Within r2SCAN, Bi6WO12 in R-3 is found to have a lattice constant a of 10.45 Å, a lattice constant c of 9.353 Å, a density of 9.185 g/cm³, a mean distance to the nearest neighbour of 2.074 Å and a mean distance from Bi to its 7 nearest neighbours of 2.519 Å.
Within PBEsol, hexagonal tricobalt nitride is found to have a lattice constant a of 4.466 Å, a lattice constant c of 4.276 Å, a density of 8.582 g/cm³ and a mean distance to the nearest neighbour of 1.847 Å. When Co3N (hexagonal close-packed) is measured, the density is 7.92 g/cm³.
Within HSE06, Cs2PtC2 in P-3m1, #164 is found to have a lattice constant a of 5.714 Å, a lattice constant c of 5.230 Å, a density of 5.445 g/cm³ and a mean distance to the nearest neighbour of 2.240 Å. Experiment gives Cs2PtC2 (P-3m1) a = 5.63, c = 5.229 Å (diffraction).
Within r2SCAN, Mo2N in R-3m is found to have a lattice constant a of 2.880 Å, a lattice constant c of 14.97 Å, a density of 9.535 g/cm³, a mean distance to the nearest neighbour of 2.145 Å, a shortest distance from N to its first shell of neighbours of 2.145 Å and a longest distance from N to its first shell of neighbours of 2.145 Å. Measurements on Mo2N (phase not stated) find a density of 9.46 g/cm³.
Within r2SCAN, WPtCu in P4/nmm, #129 (-1% biaxial strain in the (110) plane) is found to have a lattice constant a of 2.754 Å, a lattice constant c of 11.13 Å, a density of 17.41 g/cm³, a mean distance to the nearest neighbour of 2.601 Å, a shortest distance from W to its first shell of neighbours of 2.709 Å and a longest distance from W to its first shell of neighbours of 2.927 Å.
Within HSE06, Zn4SSe3 in P3m1, #156 (at 3 GPa) is found to have a lattice constant a of 3.921 Å, a lattice constant c of 12.88 Å, a density of 5.138 g/cm³, a mean distance to the nearest neighbour of 2.388 Å, a shortest distance from Se to its first shell of neighbours of 2.418 Å and a longest distance from Se to its first shell of neighbours of 2.442 Å.
GeBi4Te7 in P-3m1, #164 was studied in r2SCAN+rVV10, where its lattice constant a equals 4.359 Å, its lattice constant c equals 24.41 Å, its density equals 7.449 g/cm³, its mean distance to the nearest neighbour equals 3.058 Å, its shortest distance from Te to its first shell of neighbours equals 3.005 Å and its longest distance from Te to its first shell of neighbours equals 3.264 Å. When it is measured, a = 4.36, c = 23.92 Å (powder XRD) and the density is 7.61 g/cm³ (hexagonal).
Ga3Al3TeSe2S3 in P31m, #157 (-1% biaxial strain in the (0001) plane) was studied in r2SCAN+D3(BJ), where its lattice constant a equals 6.384 Å, its lattice constant c equals 8.139 Å, its density equals 3.883 g/cm³, its mean distance to the nearest neighbour equals 2.395 Å, its shortest distance from Al to its first shell of neighbours equals 2.336 Å and its longest distance from Al to its first shell of neighbours equals 2.471 Å.